DFT results

MoFeP (space group Pnma)
functional: PET-OMat-S (machine-learned potential)
formation energy: -0.61 eV/atom

HfZrSe2Te2 (space group No. 156), neutral Zr_Hf center, 24-atom supercell, referenced to the pure elements
functional: PBEsol
remark: doubtful: it includes the strain energy of another functional's geometry
formation energy: -0.09 eV

Cd3HgSe4 (space group P3m1), Au substituting for Cd (site 1 of 3), 1 in 12
functional: PBE+D3
remark: doubtful: it includes the strain energy of another functional's geometry
substitution energy: 2.35 eV

Sn2Pb5GeTe2Se6 (space group No. 8)
functional: LDA
remark: doubtful: it includes the strain energy of another functional's geometry
formation energy: -0.34 eV/atom

NbSiC2 (space group No. 186)
functional: PBE
lattice constant a: 3.206 Å
lattice constant c: 11.14 Å

LaAgO2 (space group No. 166), neutral Ag_La center, 28-atom supercell, referenced to the pure elements
functional: SevenNet-l3i5 (machine-learned potential)
formation energy: 9.61 eV

SnSiS2Se2, 2D slab
functional: r2SCAN
electron effective mass: 0.21 m_e

Al2CS (11-20) surface (space group No. 166), film 8.0 angstroms in thickness
functional: PBE+D4
remark: doubtful: it includes the strain energy of another functional's geometry
surface energy: 1.97 J/m2

BSbO4 (space group No. 141)
functional: r2SCAN+D3(BJ)-ATM
calculated band gap: 2.48 eV

magnesium alanate, neutral Va_Al center in a sheet, calculated in a cell of 44 atoms
functional: r2SCAN
calculated widest gap near the Fermi level: 2.501 eV
calculated gap between filled and empty levels: 2.501 eV

ordered Sn0.25Si0.75 (11-20) surface (space group No. 156), slab thickness 8.1 Å, H-passivated
functional: LDA
ionization potential: 4.88 eV

Bi4AsTe4Cl (space group No. 12), 2D slab, 1-layer
functional: PBE+D3(BJ)
electron affinity: 4.61 eV

diiron boride (space group No. 140)
functional: PBE
density of states within about 0.4 eV of the Fermi level: 0.836 states/eV per atom
spin polarisation near the Fermi level: -8.02 %
largest spin moment on one atom: 1.753 μB
expt.: ordered moment 1.9 μB (tetragonal CuAl2-type, for Fe)

SrBiS2F (space group No. 129), 2D slab, 2 layers thick
functional: vdW-DF
calculated band gap: 0.73 eV
expt.: bulk SrBiS2F (tetragonal layered, P4/nmm): band gap 1.07 eV (powder, optical absorption)

GaAl2As3 (space group No. 44), neutral Va_Al center, 30-atom supercell, referenced to the pure elements
functional: PBE
remark: doubtful: it includes the strain energy of another functional's geometry
formation energy: 3.71 eV

RuNiAl2 (space group P4/mmm), (110) surface, 10.5 Å film
functional: PBEsol
surface energy: 2.21 J/m2